Relaxed structures from a DFT study of H on O's site in TeO2 (P41212)

They can include metastable forms and reference structures, such as a clean host or a free molecule. Learned potentials proposed many of the starting structures, and made any amorphous part.

A periodic cell (HO31Te16, charge -1), relaxed in r2SCAN with forces of up to 0.13 eV/Å left:
48
Lattice="-9.6885 0 0 0 -9.6885 0 -4.8443 -4.8443 7.7035" pbc="T T T"
Te -4.718 -9.554 0.006
Te -9.516 -4.79 0.02
Te -4.696 -4.666 0.015
O -3.054 -5.95 0.462
O -7.979 -1.208 0.46
O -3.063 -1.068 0.527
O -8.112 -6.229 0.6
O -4.057 -3.503 1.346
O -4.173 -8.359 1.362
O -8.965 -3.644 1.418
H -8.518 -8.395 1.925
Te -2.548 -7.114 1.861
Te -7.431 -2.293 1.878
Te -2.523 -2.21 1.922
Te -7.308 -7.181 2.067
O -6.027 -5.163 2.293
O -6.102 -10.306 2.39
O -10.802 -5.602 2.41
O -10.968 -10.297 2.467
O -3.63 -6.494 3.244
O -8.551 -11.436 3.297
O -3.695 -11.396 3.312
O -8.332 -6.466 3.53
Te -5.021 -9.803 3.837
Te -4.978 -4.894 3.798
Te -9.838 -9.849 3.92
Te -9.802 -4.992 3.887
O -11.492 -3.733 4.339
O -6.709 -8.622 4.355
O -11.431 -8.55 4.418
O -6.633 -3.717 4.419
O -5.541 -6.28 4.946
O -5.517 -10.978 5.218
O -10.367 -11.013 5.27
O -10.376 -6.117 5.285
Te -7.083 -7.383 5.749
Te -12.1 -12.381 5.792
Te -7.19 -12.211 5.751
Te -11.999 -7.429 5.818
O -13.39 -4.214 6.139
O -8.503 -8.959 6.242
O -8.509 -4.103 6.268
O -13.167 -9.101 6.359
O -5.962 -8.052 7.108
O -10.991 -12.928 7.222
O -6.1 -12.707 7.202
O -10.866 -7.902 7.249
Te -14.514 -14.368 7.69
